DFT results

According to r²SCAN, Au<sub>2</sub>Si<sub>2</sub>Sr (I4/mmm) has a lattice constant a of 4.428 Å and a lattice constant c of 10.123 Å. Experimentally, it has a = 4.37, c = 10.14 Å (single crystal, single-crystal X-ray diffraction).